{"formula": "Ba₃Ti₂SnO₉", "sg": "No. 65", "xc": "SevenNet-0 (machine-learned potential)", "lowest optical phonon at the zone centre (negative if imaginary) [cm⁻¹]": -276.8}
{"formula": "SrBaZr2O6", "sg": "Pmm2", "xc": "GGA-PBE", "remark": "doubtful: it includes the strain energy of another functional's geometry", "energy of formation [eV/atom]": -3.24}
{"formula": "PdNiV", "sg": "P4/nmm", "xc": "GGA-PBEsol", "net moment [μB/atom]": 0.29}
{"formula": "Al₃P₂As", "sg": "No. 156", "case": "uniaxial ε_[0001] = +1.5%, ε⊥ = 0", "xc": "SevenNet-0 (machine-learned potential)", "remark": "without LO-TO splitting", "top optical phonon [cm-1]": 392}
{"formula": "CaZn₃O₄", "sg": "No. 160", "xc": "r2SCAN meta-GGA", "energy of formation [eV/atom]": -1.90}
{"formula": "KMnO2", "sg": "I-42d", "xc": "DFT-LDA", "largest spin moment on one atom [μB]": 3.330}
{"formula": "YHfCoNi", "sg": "No. 26", "case": "+0.8% uniaxial strain parallel to [100]", "xc": "SCAN", "density of states within about 0.2 eV of the Fermi level [states/eV per atom]": 0.723}
{"formula": "LiTaO₃", "sg": "No. 127", "expt.": "LiTaO3 (R3c): smallest direct gap = 4.9 eV (298 K)", "xc": "r2SCAN meta-GGA", "calculated smallest direct gap [eV]": 3.211}
{"formula": "Ca₂SnO₄", "sg": "No. 55", "expt.": "band gap = 5.05 eV", "xc": "HSE06@PBE", "calculated smallest direct gap [eV]": 4.324}
{"formula": "Au", "case": "under 2 GPa", "expt.": "Au (Fm-3m) at ambient pressure: volume = 16.88 Å³/atom (293 K, diffraction)", "xc": "GGA-PBE", "volume [Å³/atom]": 17.7}
{"formula": "ordered Si₀.₅Ge₀.₅", "sg": "No. 44", "case": "-1% (001) biaxial strain", "xc": "SevenNet-0 (machine-learned potential)", "energy relative to the unstrained cell [meV/atom]": 1.754, "mean in-plane stress, positive in tension [GPa]": -1.276}
{"formula": "ordered Sr₀.₅Ca₀.₅Hf₀.₅Zr₀.₅O₃", "sg": "No. 216", "case": "under 12 GPa", "xc": "HSE06@PBE", "calculated smallest direct gap [eV]": 5.497}
{"formula": "SnS₂", "case": "freestanding sheet", "xc": "DFT-LDA", "calculated band gap [eV]": 1.47}
{"formula": "MgZnO2", "sg": "P3m1", "case": "-1.5% uniaxial strain along [0001]", "xc": "GGA-PBEsol", "hole mass (harmonic mean over directions) [m_e]": 1.041, "energy relative to the unstrained cell [meV/atom]": 0.926, "uniaxial stress, positive in tension [GPa]": -1.479}
{"formula": "BiSbTe₃", "case": "freestanding sheet", "xc": "WC", "remark": "doubtful", "ionization energy [eV]": 4.24}
{"formula": "InCu7O4", "sg": "P2/m", "case": "-1% uniaxial strain along [001]", "xc": "GGA-PBEsol", "energy relative to the unstrained cell [meV/atom]": 0.155, "uniaxial stress, positive in tension [GPa]": -0.391}
{"formula": "HfTiNbN₃", "sg": "No. 44", "case": "+4.5% [010]/[100] shear strain", "xc": "GGA-PBEsol", "density of states within about 0.2 eV of the Fermi level [states/eV per atom]": 0.365, "energy relative to the unstrained cell [meV/atom]": 8.725, "shear stress [GPa]": 5.933}
{"formula": "ordered EuHg₀.₅Cd₀.₅", "sg": "No. 225", "case": "fixed Eu₂HgIn cell", "xc": "GGA-PBE", "mean Fermi velocity [10⁵ m/s]": 2.410, "largest spin moment on one atom [μB]": 6.593}
{"formula": "SnSiO4", "sg": "Cmmm", "case": "on the lattice of GeSiO4", "xc": "GGA-PBEsol", "remark": "without LO-TO splitting", "top optical phonon [cm-1]": 1020}
{"formula": "ordered BiSbSe₁.₅Te₁.₅", "sg": "No. 12", "xc": "DFT-LDA", "volume [Å³/atom]": 29.7}
{"formula": "InAlO₃", "sg": "No. 161", "xc": "GGA-PBE", "hole mass (harmonic mean over directions) [m_e]": 2.664}
{"formula": "YInN₂", "sg": "No. 123", "xc": "GGA-PBE", "bulk modulus [GPa]": 151}
{"formula": "MnPS3", "sg": "C2/m", "case": "+0.8% biaxial strain in the (001) plane", "expt.": "MnPS3 (C2/m): a = 6.08 Å (on the paper's own axes)", "xc": "rev-vdW-DF2", "lattice constant a [Å]": 6.042, "lattice constant b [Å]": 10.48, "lattice constant c [Å]": 6.679, "density [g/cm³]": 2.997, "mean distance to the nearest neighbour [Å]": 2.154, "shortest distance from P to its first shell of neighbours [Å]": 2.048}
{"formula": "MnBi", "sg": "No. 194", "case": "under 1.5 GPa", "expt.": "MnBi (P63/mmc) at ambient pressure: volume = 24.50 Å³/atom (diffraction)", "xc": "MACE-MPA-0 (machine-learned potential)", "volume [Å³/atom]": 22.1}
{"formula": "BiSbSe4", "sg": "P-6m2", "xc": "GGA-PBEsol", "density [g/cm³]": 6.985, "mean distance to the nearest neighbour [Å]": 2.890, "lattice constant a [Å]": 3.907, "lattice constant c [Å]": 11.63, "mean distance from the Se site to its 6 nearest neighbours [Å]": 3.021}
{"formula": "HfZr3Si4", "sg": "Pmm2", "xc": "GGA-PBE", "density [g/cm³]": 6.447, "mean distance to the nearest neighbour [Å]": 2.725, "lattice constant a [Å]": 3.921, "lattice constant b [Å]": 7.555, "lattice constant c [Å]": 4.909, "mean distance from the Zr site to its 12 nearest neighbours [Å]": 2.991}
{"formula": "Hf₂NbMoSi₄", "sg": "No. 47", "xc": "revPBE", "density of states within about 0.2 eV of the Fermi level [states/eV per atom]": 0.633}
{"formula": "HfSiO4", "sg": "Cmmm", "case": "at 3 GPa", "xc": "GGA-PBEsol", "mean electron mass [m_e]": 0.54}
{"formula": "NiCuSe₂S₂", "sg": "No. 10", "xc": "SevenNet-0 (machine-learned potential)", "volume [Å³/atom]": 17.6}
{"formula": "NaKO", "sg": "No. 216", "xc": "GGA-PBE", "bulk modulus [GPa]": 36}
{"formula": "La₂FeAlO₆", "sg": "No. 148", "case": "(0001)-plane biaxial strain: +3%, cell clamped out of plane", "xc": "GGA-PBEsol", "remark": "doubtful", "largest spin moment on one atom [μB]": 2.201, "energy relative to the unstrained cell [meV/atom]": 42.53}
{"formula": "RbLaCuO₃", "sg": "No. 44", "case": "under 2 GPa", "xc": "DFT-LDA", "calculated band gap [eV]": 0.00}